First-principles data

- Mo₂Pb₃Sb [Fmm2]: HISS (remark: without LO-TO splitting) ω_max(Γ) 219 cm⁻¹
- YPd₂In [P6₃/mmc], under 9 GPa: CHGNet 0.3.0 (machine-learned potential) (remark: without LO-TO splitting) ω_max(Γ) 159 cm⁻¹
- Co2CuAl [Fm-3m]: HSE06 hybrid DFT (remark: doubtful) bulk modulus B0 117 GPa
- elpasolite-type Cs₂NaAlF₆, under biaxial strain of +2% in the (001) plane, other dimensions fixed: DFT (PBEsol) (remark: without LO-TO splitting) ω_max(Γ) 511 cm⁻¹
- CaMgC₃ [Pmn2₁]: HSE06 hybrid DFT (remark: doubtful: it includes the strain energy of another functional's geometry) mixing energy relative to Mg₂C₃ and Ca₂C₃ in the Pnnm structure 30.01 meV per atom
- SrCO₃ (strontium carbonate) [R32]: MS-PBEl calculated band gap 5.18 eV
- Al₃BN₂P₂ [P4̄m2], under biaxial strain of +1.6% in the (001) plane: optB88-vdW total energy per atom referenced to zero strain 4.555 meV per atom, average of the two in-plane principal stresses (tension taken as positive) 3.480 GPa
- Sn₂O [P3̄m1]: DFT-LDA average DOS within approximately ±0.2 eV of the Fermi level 0.436 states/eV per atom, Fermi velocity averaged over the Fermi surface 9.063 10⁵ m/s
- In₂BNAs₂ [P3m1]: HSE06 hybrid DFT bulk modulus B0 85 GPa
- HfTi₂O [Cmmm]: HSE06 hybrid DFT average volume per atom 14.4 Å3/atom
- HgO [Pm-3n]: AM05 average volume per atom 21.9 Å3/atom [expt.: HgO (Imm2): volume = 16.13 Å³/atom (diffraction)]
- ZnPd2Cu [Fm-3m], -0.8% biaxial strain in the (110) plane: HSE03 average DOS within approximately ±0.2 eV of the Fermi level 0.127 states/eV per atom, total energy per atom referenced to zero strain 1.472 meV per atom, average of the two in-plane principal stresses (tension taken as positive) -2.215 GPa
- CaCuO₂ [P4/mmm]: HSE06 hybrid DFT average volume per atom 11.7 Å3/atom
- B3 beryllium sulfide, under biaxial strain of +2% in the (110) plane: sX-LDA lowest zone-center optical phonon frequency (negative if imaginary) 553.7 cm⁻¹
- Cu₂HgSnS₄ [I4̄2m], uniaxial [110] strain of +2%, laterally clamped: r2SCAN meta-GGA average nearest-neighbor distance 2.373 Å, shortest center-to-vertex distance in the Cu coordination polyhedron 2.321 Å, first-shell Cu bond distance (max.) 2.330 Å
- FeMo₂Mn [F4̄3m]: r2SCAN meta-GGA average volume per atom 13.8 Å3/atom
- InAl₃Ga₃P₄Sb₃ [Cm], under biaxial strain of +3% in the (001) plane: DFT-LDA calculated band gap 0.26 eV
- Sr₄SnTe₅ [I4/mmm]: HSE06 hybrid DFT calculated band gap 1.24 eV
- KRbLaYTe₄ [P2/m], under biaxial strain of +0.8% in the (001) plane: PET-OMat-S (machine-learned potential) average volume per atom 39.5 Å3/atom
- VTaSi [P4/nmm], with the lattice vectors of HfTaSi: r2SCAN meta-GGA average nearest-neighbor distance 2.674 Å, average V-site bond length (5 nearest neighbors) 2.728 Å
- Pd₂AuSn [Fm3̄m]: DFT (PBEsol) average DOS within approximately ±0.2 eV of the Fermi level 0.394 states/eV per atom, Fermi velocity averaged over the Fermi surface 9.302 10⁵ m/s, elastic modulus C11 165.5 GPa, elastic modulus C12 166.2 GPa, elastic modulus C44 62.72 GPa
- Pb3Sn2S3Se2 [R3m], at 1 GPa: revPBE0+SOC calculated Eg^dir 1.078 eV
- Zn₃AsBrCl₂ [Pm]: r2SCAN meta-GGA average volume per atom 25.6 Å3/atom
- ordered Ag₂ZnSiSe₁.₅S₂.₅ [P1]: DD-RSH-CAM calculated band gap 2.60 eV
- CaClI [C2/m]: r2SCAN+D3(BJ) (remark: without LO-TO splitting) ω_max(Γ) 243 cm⁻¹
- Sr₂Zn₂BiSbF₂ [P4mm]: r2SCAN+rVV10+SOC average volume per atom 21.9 Å3/atom
- LaZrZnCd [I4/mmm]: DFT (PBEsol) elastic modulus C33 94.41 GPa, elastic modulus C44 34.80 GPa, Hill-averaged Poisson ratio 0.363, polycrystalline P-wave velocity 3.728 km s⁻¹, isotropic aggregate VS 1.731 km s⁻¹, θD from elastic constants 204.5 K
- Ti₂Ni [I4/mmm], with the lattice vectors of Ti₂Pd: MVS calculated band gap 0.00 eV
- Zr₈AgAuIn₂ [C2/m], under biaxial strain of +1% in the (001) plane: DFT (PBEsol) (remark: doubtful) total energy per atom referenced to zero strain 1.934 meV per atom
- Sc₂OSeF₂ [R3̄m]: r2SCAN meta-GGA lowest zone-center optical phonon frequency (negative if imaginary) 84.11 cm⁻¹, orientationally averaged electronic relative permittivity εr,∞ 5.953, polarization-averaged long-wavelength refractive index 2.440, ne − no -0.088
- CuSn [P6/mmm]: AM05 lowest zone-center optical phonon frequency (negative if imaginary) 25.80 cm⁻¹
- beta-PbO2 [P42/mnm]: PET-OMAD-S (machine-learned potential) (remark: without LO-TO splitting) ω_max(Γ) 597 cm⁻¹ [expt.: highest zone-centre phonon = 653 cm⁻¹ (Raman)]